Simulation summary

Calculations on CsRhSe2 [R-3m, No. 166] with GGA-PBEsol yield a lowest ω_opt(Γ) (< 0 if imaginary) of 62.32 cm⁻¹.
Calculations on Pb2YFe3O8 [P4/mmm, No. 123] (on the lattice of Ba2YFe3O8) with GAM yield a net magnetic moment μ of 1.03 μ_B/atom.
With HSE06, we obtain for tetragonal calcium titanate [I4/mcm, No. 140] (-0.75% uniaxial strain along [110]) a mean ε_trans of 0.149 %.
Calculations on Gd2BiO2 [I4/mmm, No. 139] with GGA-PBEsol yield a unit cell dimension a of 3.873 Å, a c-axis lattice parameter of 13.48 Å, a mass per unit volume of 9.122 g/cm³ and a mean nearest-neighbour (NN) spacing of 2.503 Å. Experimentally, Gd2BiO2 (I4/mmm) has a = 3.918 Å (powder).
With rev-vdW-DF2, we obtain for Hf2PtS2Se4 [Cm, No. 8] an average electron effective mass of 1.39 m₀.
With BLYP, we obtain for TaNbCN [P21/m, No. 11] (remark: doubtful: it includes the strain energy of another functional's geometry) a ΔE relative to the C2/m configuration of -2.065 meV/atom.
Calculations on MgCd2HgSTe3 [Pm, No. 6] with r²SCAN yield an average electron effective mass of 0.08 m₀.
Calculations on PdNiSn4 [P4/mmm, No. 123] (+1.5% uniaxial strain along [001]) with SOGGA yield a cell volume per atom of 20.9 Å3/atom.